DFT results

HSE06 run on NaLiSO4 (sodium lithium sulfate) (#82) finished: atomic volume = 12.6 Å³/atom; vs measured: NaLiSO4 (P31c): volume 11.83 Å³/atom (296 K, diffraction)
r2SCAN run on CsNa4Hg (I4/mcm) finished: atomic volume = 46.7 Å³/atom
r2SCAN run on La2Fe8Ni9 (#166) finished: atomic volume = 13.7 Å³/atom
r2SCAN run on C6P2O5 (#5) finished: atomic volume = 12.7 Å³/atom
r2SCAN+rVV10 run on LaScS4 (P21) finished: atomic volume = 20.6 Å³/atom
r2SCAN run on AuSnF8 (#8) finished: atomic volume = 18.1 Å³/atom
r2SCAN run on CoBeSi (Pnma) finished: atomic volume = 11.0 Å³/atom
r2SCAN+rVV10 run on WCS (#59) finished: atomic volume = 16.2 Å³/atom
r2SCAN run on TcMn2P2 (#137) finished: atomic volume = 13.3 Å³/atom
PBE run on Sc2FeIr3 (#164) finished: atomic volume = 15.7 Å³/atom
r2SCAN+U run on LiAc2FeO6 (#225) finished: atomic volume = 11.8 Å³/atom
r2SCAN run on Cu3ZrF13 (#8) finished: atomic volume = 13.7 Å³/atom
HSEsol run on MgS2 (Pa-3) finished: atomic volume = 18.5 Å³/atom
r2SCAN run on CrFe2SnGe2 (Cmmm) finished: atomic volume = 15.9 Å³/atom
r2SCAN run on NaCu2VO4 (#121), NM calculation finished: atomic volume = 12.1 Å³/atom
r2SCAN run on KCr2OsO6 (#20) finished: atomic volume = 14.6 Å³/atom
r2SCAN+rVV10 run on Hf2RhIrBi2 (#115) finished: atomic volume = 21.6 Å³/atom
r2SCANh run on Ca3Al2O6 (C3A) (#167) finished: atomic volume = 11.0 Å³/atom; vs measured: Ca3Al2O6 (Pm-3m): volume 13.43 Å³/atom (diffraction)
r2SCAN run on Sm3Bi5 (#139) finished: atomic volume = 31.9 Å³/atom
PBE run on Hf4ReCu3 (#141) finished: atomic volume = 17.3 Å³/atom
r2SCAN run on W2Pt4Sb (#123) finished: atomic volume = 17.3 Å³/atom
r2SCAN+rVV10 run on Th(SeO3)2 (C2/c) finished: atomic volume = 15.6 Å³/atom
r2SCAN run on TlAu(NO2)2 (#2) finished: atomic volume = 16.1 Å³/atom
r2SCAN run on InAlSiSe4 (I-4) finished: atomic volume = 28.2 Å³/atom